Simulation summary

GGA-PBEsol gives AlB2-type TaB2 in P6/mmm (at 9 GPa) a Debye temperature ΘD from the average sound velocity of 686.4 K. In the lab, TaB2 (P6/mmm) at ambient pressure shows a Debye temperature of 452 K (calorimetric, low-temperature heat capacity).
PET-OMAD-S (machine-learned potential) predicts that tetragonal MgZnSe₂ in P4̄m2, tetragonal has a cell volume per atom of 24 Å3/atom.
GGA-PBEsol predicts that cubic Sr₆SnPbO₂ in Fm3̄m, cubic has a bulk elastic modulus of 48 GPa.
GGA-PBEsol predicts that cubic mercuric fluoride (remark: doubtful) has a mean coefficient of linear thermal expansion at T = 300 K of 25.83 ppm/°C and an overall Grueneisen parameter (T = 300 K) of 2.924.
GGA-PBEsol predicts that tetragonal TiWN in P4/nmm, tetragonal has a volumetric mass density of 11.62 g cm⁻³, a nearest-neighbor distance averaged over all atoms of 2.130 angstrom, a length of lattice vector a of 3.019 angstrom, a unit cell dimension c of 7.706 angstrom and a first-shell ⟨d⟩ at the Ti site of 2.115 angstrom.
BLYP predicts that C54 TiSi2 in Fddd (-2% biaxial strain in the (001) plane) has a N(E) within ~0.2 eV of EF of 0.394 states/eV per atom, an E(ε) − E(0) of 10.30 meV/atom and a mean in-plane normal stress in the tension-positive convention of -5.662 GPa.
GW (G0W0@PBE) gives fluorite CdF2 in Fm-3m (+0.8% biaxial strain in the (001) plane) a calculated minimum direct band gap of 6.096 eV. In experiments on unstrained CdF2 (Fm-3m), the smallest direct gap is 8.7 eV.
GGA-PBEsol predicts that MgZnO2 in P-4m2 has a hole eff. mass (directional harmonic avg.) of 0.806 m_0, a Voigt–Reuss–Hill shear modulus of 42.00 GPa, a VRH Young's modulus of 114.0 GPa, a C11 of 213.7 GPa and a C12 of 71.36 GPa.
GW (G0W0@PBE) gives tetragonal InAl₂P₃ in I4̄m2, tetragonal a calculated E_gap of 2.2 eV.
GGA-PBEsol predicts that tetragonal niobium arsenide in I4₁md, tetragonal (remark: without LO-TO splitting) has a highest Γ-point phonon frequency of 273 1/cm. Measurements on NbAs (I41md) find a highest zone-centre phonon of 275 cm⁻¹ (body-centred tetragonal, non-centrosymmetric (C4v), single crystal, 300 K, Raman spectroscopy).
GGA-PBEsol predicts that NbCuRhAl in P4mm has a bulk elastic modulus of 189 GPa.
LDA gives hexagonal titanium in P6/mmm, hexagonal (P = 3 GPa) an average vF of 2.531 10⁵ m/s.
GGA-PBEsol gives Cu2O in Pn-3m (-0.5% biaxial strain in the (001) plane) a calculated E_gap of 0.5 eV. Experiment gives unstrained Cu2O (cuprite, Pn-3m) a band gap of 2.2 eV.
GGA-PBEsol gives B3 zinc oxide an E_form of -1.5 eV/atom. In the lab, ZnO (P63mc) shows a formation enthalpy of -348.28 kJ/mol (298.15 K).
r²SCAN predicts that O3-NaRhO2 in R-3m (+3% biaxial strain in the (11-20) plane) has a calculated E_gap of 1.5 eV. As measured, unstrained NaRhO2 (R-3m) has a band gap of 1.8 eV (298 K, UV-vis diffuse reflectance).
GGA-PBEsol predicts that WC-type vanadium nitride has an average vF of 2.551 10⁵ m/s, a free-carrier plasma energy averaged over all directions of 1.760 eV, an in-plane Drude plasma frequency of 1.806 eV, a ħω_p,c of 1.663 eV, a direction-averaged ρλ of 47.97 10⁻¹⁶ Ω m² and a (ρλ)_ab of 44.78 10⁻¹⁶ Ω m². When VN (Fm-3m) is measured, the plasma energy is 8.04 eV (film, 295 K, Drude-Lorentz fit to published optical spectra) and the plasma energy is 6.4 eV (film, 300 nm, spectroscopic ellipsometry).
r²SCAN predicts that B2 MgAu has a N(E) within ~0.2 eV of EF of 0.259 states/eV per atom, an average vF of 13.64 10⁵ m/s, a free-carrier plasma energy averaged over all directions of 8.985 eV and a direction-averaged ρλ of 8.854 10⁻¹⁶ Ω m².
GGA-PBEsol predicts that zincblende gallium phosphide (-2% (111) biaxial strain) has a static dielectric constant of 12. When unstrained GaP (zincblende, F-43m) is measured, the static permittivity is 11.1 (300 K).
GGA-PBEsol predicts that tetragonal dimolybdenum nitride in P4₂/mnm, tetragonal (using the Ti₂N cell parameters) has a N(E) within ~0.2 eV of EF of 0.698 states/eV per atom.
GGA-PBEsol predicts that AuPd2In in P3m1 has a lowest ω_opt(Γ) (< 0 if imaginary) of 49.41 1/cm, a phonon-limited basal-plane resistivity at 300 K of 10.74 μΩ-cm, a phonon resistivity ρph parallel to c at T = 300 K of 13.47 μΩ-cm, an EPC constant λ of 0.321 and a mean free path of electrons at 300 K of 10.47 nm.
r²SCAN gives cubic lithium antimonide ([111] axis strained uniaxially by -0.5%) a cell volume per atom of 17 Å3/atom. Measurements on unstrained Li3Sb (Fm-3m) find a volume of 17.75 Å³/atom (diffraction).
GGA-PBEsol predicts that ZrPtSi in Pnma has a length of lattice vector a of 6.579 angstrom, a unit-cell edge length b of 3.889 angstrom, a unit cell dimension c of 7.537 angstrom, a volumetric mass density of 10.83 g cm⁻³ and a nearest-neighbor distance averaged over all atoms of 2.564 angstrom. In the lab, it shows a = 6.597, b = 3.902, c = 7.54 Å (powder XRD, on the paper's own axes).
WC gives HfNiGe in F-43m (-1.2% biaxial strain in the (001) plane) (remark: doubtful) an electron effective mass of 0.63 m_0.
HSE gives half-Heusler hafnium nickel tin in F4̄3m, cubic (+2.4% (001) biaxial strain) a calculated E_gap of 0.3 eV. Experimentally, HfNiSn (F-43m) has a band gap of 0.49 eV (roughly, above 200 K, from the activation of conduction, on a single crystal).
PET-MAD-S 1.6+D3(BJ) (machine-learned potential) predicts that rhombohedral magnesium germanium nitride in R3̄m, rhombohedral (remark: without LO-TO splitting) has a highest Γ-point phonon frequency of 745 1/cm.
GGA-PBE predicts that ZrAgCuAl in P4mm has a N(E) within ~0.2 eV of EF of 0.643 states/eV per atom and an average vF of 4.370 10⁵ m/s.
GGA-PBE gives CuAu-ordered GaAlN₂ a hole eff. mass (directional harmonic avg.) of 0.516 m_0.
LDA predicts that rhombohedral In₂PAs in R3̄m, rhombohedral (remark: doubtful: it includes the strain energy of another functional's geometry) has an E_form of -0.1 eV/atom.
r²SCAN predicts that half-Heusler TiPtSn has a cell volume per atom of 20 Å3/atom. Experiment gives it a volume of 19.48 Å³/atom (diffraction).
HSE gives orthorhombic Sc₂AlN₃ in Immm, orthorhombic a calculated E_gap of 1.6 eV.
PET-OMat-S (machine-learned potential) gives tetragonal GaAl₂P₃ in I4̄m2, tetragonal ([001] axis strained uniaxially by +1.6%) an average κL at 300 K of 39.69 W m⁻¹ K⁻¹, an in-plane (⊥ c) lattice thermal conductivity at 300 K of 44.73 W m⁻¹ K⁻¹ and a Tr(κL)/3 at 300 K with zero isotopic mass variance of 40.55 W m⁻¹ K⁻¹.
WC predicts that CsK2P in Fm-3m (remark: doubtful) has a hole eff. mass (directional harmonic avg.) of 0.844 m_0.